Computed values

We ran SevenNet-l3i5 (machine-learned potential) on MgZnAl₄O₈ (Cm) (under biaxial strain of -0.75% in the (001) plane) and found that its elastic strain energy is 0.879 meV/atom and its average in-plane normal stress (+ tensile, − compressive) is -1.874 GPa.
When TaWSe₂Te₂ (P3m1) (under biaxial strain of +3% in the (0001) plane) is calculated with rev-vdW-DF2, the volume per atom is 24.9 Å³ per atom.
When cubic perovskite potassium magnesium trifluoride (+3% axial strain along [110] at fixed cross-section) is calculated with HSE06@PBE, the calculated energy gap is 9.29 eV.
We ran r²SCAN on InAgTi₂O₆ (I4̄2m) and found that its effective mass of electrons is 0.39 m0.
We ran GFN1-xTB (tight binding) on TaNb₃Se₈ (P2/m) and found that its volume per atom is 18.4 Å³ per atom.
We ran GGA-PBEsol on a nanosheet of InGaSSe (biaxial strain ε∥ = -0.75%) (remark: doubtful) and found that its electron affinity (EA) is 4.32 eV.
We ran PET-MAD-S 1.6 (machine-learned potential) on orthorhombic tridymite (silicon dioxide) (C222₁) and found that its volume per atom is 14.8 Å³ per atom. Experiment gives it a volume of 15.08 Å³/atom (diffraction).
When a nanosheet of SnSSe (-2.4% uniaxial strain along the shortest lattice vector) is calculated with PBEsol+SOC (remark: doubtful), the ionization potential (IP) is 6.13 eV.